Calculated properties

## anatase titania (I4$_1$/amd, No. 141), biaxial ε$_∥$ = +3%, (001) plane
r²SCAN results
total energy per atom referenced to zero strain: 19.33 meV atom⁻¹
average in-plane normal stress (+ tensile, − compressive): 9.104 GPa

## ordered W$_{0.5}$Mo$_{0.5}$S$_{0.5}$Se$_{1.5}$ (P3m1, No. 156), -2.25% (0001) biaxial strain, out-of-plane dimension fixed
GW (G0W0@PBE) results
calculated bandgap: 1.1 eV

## KMgBi (P4/nmm, No. 129)
r²SCAN results
formation energy from the elements: -0.6 eV/atom

## HCoSe2 (Cmcm, no. 63), at 5 GPa
r²SCAN results
volume: 16 Å3/atom

## FeCoNi$_2$ (Pmma, No. 51)
PET-OMat-S (machine-learned potential) results
volume: 11 Å3/atom

## wurtzite lithium chloride
GGA-PBE results
volume: 21 Å3/atom
experiment: LiCl (Fm-3m): volume = 17.00 Å³/atom (diffraction)

## ZrS2, sheet, +3% biaxial strain in its plane
WC results
conduction band minimum below the vacuum level: 6.1 eV

## ordered ZrS$_{1.5}$Se$_{0.5}$, 2D form, ε$_{biax}$ = -0.8% in plane
GGA-PBEsol results
calculated bandgap: 0.8 eV

## L10 MnGa (P4/mmm), +1.5% biaxial strain in the (001) plane
GGA-PBE results
net magnetic moment μ: 1.2 μB per atom

## Al2AsP (P-4m2), -0.5% uniaxial strain along [110]
PBE+D3(BJ) results
mean clamped-ion dielectric constant: 8.825

## ordered InP$_{0.5}$As$_{0.5}$ (P$\bar{4}$m2, No. 115)
GGA-PBEsol results
remark: without LO-TO splitting
top zone-centre optical mode: 296 cm^-1

## Ti$_2$FeSeS$_2$ (C2, No. 5)
GGA-PBE results
near-Fermi-level density of states (DOS, window half-width ≈ 0.4 eV): 0.720 states/eV per atom
maximum site-projected spin moment: 2.466 μ_B

## Sr2FeTaO6 (P4/mmm), +1.5% uniaxial strain along [100], other dimensions held
r²SCAN results
net magnetic moment μ: 0.5 μB per atom

## Ti2CO2 (I-4m2), -2.4% biaxial strain in the (110) plane
PET-OMat-S+D3(BJ) (machine-learned potential) results
total energy per atom referenced to zero strain: 6.107 meV atom⁻¹
average in-plane normal stress (+ tensile, − compressive): -3.582 GPa

## LaAl$_2$Ge$_2$ (P$\bar{3}$m1, No. 164)
GGA-PBEsol results
ρ$_{0λ}$ along c: 57.17 10⁻¹⁶ Ω m²

## YAlN$_2$ (R$\bar{3}$m, No. 166)
GGA-PBE results
hole effective mass (harmonic mean over directions): 0.444 m₀
Hill-averaged shear modulus G$_H$: 87.39 GPa
modulus of elasticity (Hill average): 226.6 GPa
stiffness matrix element C11: 328.2 GPa
stiffness matrix element C12: 133.4 GPa

## B2 cobalt monoaluminide (Pm$\bar{3}$m, No. 221), biaxial ε$_∥$ = -0.5%, (110) plane
PET-MAD-S 1.6 (machine-learned potential) results
volume: 11 Å3/atom

## Hf$_2$Si$_2$PI (P4mm, No. 99), -2% strain applied along the [001] axis
SevenNet-0 (machine-learned potential) results
remark: doubtful: it relaxed to a cell whose proportions differ from the given one's by over 8%
total energy per atom referenced to zero strain: 0.713 meV atom⁻¹
σ (uniaxial, tension positive): -0.588 GPa

## LiCuIn$_2$Se$_4$ (I$\bar{4}$, No. 82), biaxial ε$_∥$ = -3.6%, (001) plane
PBE+D3 results
calculated bandgap: 0.3 eV
experiment: unstrained LiCuIn2Se4 (alloy, I-42d): band gap = 1.5 eV

## Fe$_2$LuSi$_2$ (I4/mmm, No. 139)
LAK results
near-Fermi-level density of states (DOS, window half-width ≈ 0.2 eV): 0.808 states/eV per atom

## Cd2AgAl (F-43m)
GGA-PBE results
ρ: 7.386 g/cm3
mean nearest-neighbor separation: 2.972 Å
length of lattice vector a: 6.865 Å
mean distance between the cadmium site and the 8 closest atoms: 2.972 Å

## Ag$_2$CuAl (I$\bar{4}$m2, No. 119)
GGA-PBEsol results
lowest ω$_{opt}$(Γ) (< 0 if imaginary): 111.4 cm^-1

## Hf3ZrO8 (P-42m), +0.5% biaxial strain in the (001) plane
PW91 results
m$_e$*: 0.87 m₀

## Au$_2$In$_6$Sn (P$\bar{3}$m1, No. 164), biaxial ε$_∥$ = -1.2%, (0001) plane
r²SCAN results
strain perpendicular to the (0001) plane: 0.932 %